How well do first-principles methods describe ThRu2 (Fd-3m)?

Formation energy: calculated: PET-OMat-S (machine-learned potential) -0.285 eV/atom; the RPA on formation and cohesion (on r²SCAN's orbitals) -0.22 eV/atom; MACE-MPA-0 (machine-learned potential) -0.315 eV/atom; DFT (LDA) -0.267 eV/atom; DFT-PBE -0.293 eV/atom; DFT-PBEsol -0.277 eV/atom; DFT (r2SCAN) -0.302 eV/atom; r²SCAN+rVV10 -0.304 eV/atom | experiment: -86.5 kJ/mol, or -0.299 eV per atom (formation enthalpy, give or take 0.017, by direct synthesis calorimetry); -86.69 kJ/mol, or -0.2995 eV/atom (formation enthalpy, high-temperature direct synthesis calorimetry)
Band gap: calculated: DFT-PBE 0.00 eV; DFT (r2SCAN) 0.00 eV; r²SCAN+rVV10 0.00 eV; DFT (LDA) 0.00 eV; hybrid DFT (HSE06) 0.00 eV; WC 0.00 eV; AM05 0.00 eV; DFT-PBEsol 0.00 eV; SCAN 0.00 eV | experiment: 0 eV (a metal, no gap)
Lattice constant a: calculated: DFT-PBEsol 7.569 Å; DFT (r2SCAN) 7.634 Å | experiment: 7.649 Å (MgCu2 type); 7.651 Å
Volume: calculated: PET-OMat-S (machine-learned potential) 18.84 Å³/atom; DFT-PBE 18.79 Å³/atom; the RPA on the volume (on r²SCAN's orbitals) 18.83 Å³/atom; DFT (r2SCAN) 18.57 Å³/atom; r²SCAN+rVV10 18.34 Å³/atom; DFT-PBEsol 18.07 Å³/atom; DFT (LDA) 17.72 Å³/atom; MACE-MPA-0 (machine-learned potential) 18.9 Å³/atom; CHGNet 0.3.0 (machine-learned potential) 18.78 Å³/atom | experiment: 18.67 Å³/atom (diffraction)